DFT results

Compound	Symmetry	Case	Theory	Remark	Result	lab value
GeMn2O6Zn	R3	-	DFT-PBEsol	-	E_f -1.68 eV per atom	-
GeNSn2	P63/mmc	-	MACE-MPA-0 (machine-learned potential)	without LO-TO splitting	highest-frequency Γ mode without LO–TO splitting 165 cm⁻¹	-
CrFe2P4Ru	Pm	-	PBEsol+DMFT	-	largest persistent d-electron local moment in the paramagnet 0.903 Bohr magnetons; largest instantaneous d-electron local moment 2.095 Bohr magnetons; quasiparticle mass renormalisation 1.751	-
AlOSc3	Pm-3m	+3% biaxial strain in the (111) plane	DFT-r2SCAN	-	DOS within ~0.2 eV of E_F 0.722 states/eV per atom; energy relative to the unstrained structure 20.28 meV atom⁻¹; ⟨σ_∥⟩ (tension positive) 6.235 GPa	-
CClN	R3m	-	HSE06+D3	-	V/N 21.3 Å³/atom	CClN (Pmmn): volume = 21.63 Å³/atom (diffraction)
GeMg2P4Pb	I-4	-	DFT-r2SCAN	-	V/N 24.1 Å³/atom	-
Co4CuNb2W	Pmmm	-	TM	doubtful: it includes the strain energy of another functional's geometry	E_f 0.01 eV per atom	-
C10H12As2O4	P-1	-	r2SCAN+D3(BJ)	-	ρ 1.914 g/cm³; mean nearest-neighbour (NN) spacing 1.234 Å; a 5.668 Å; lattice parameter b 6.580 Å; unit cell dimension c 8.533 Å; mean As-site bond distance (CN = 2) 1.511 Å	-
zinc-blende BeS	F-43m	-1.5% biaxial strain in the (111) plane	WC	-	V/N 13.9 Å³/atom	-
1T-Se2Ti	-	-1.5% uniaxial strain along [1-100]	vdW-DF3-opt1	-	DOS within ~0.2 eV of E_F 0.308 states/eV per atom; ⟨v_F⟩ 3.614 10⁵ m/s	-
GaInN6Y4	C2/m	-	DFT-HSE06	-	E_f -1.16 eV per atom	-
Ga2O4V	Imma	-	DFT-r2SCAN	doubtful: two programs disagree under PBEsol	largest on-site spin moment 2.496 Bohr magnetons	-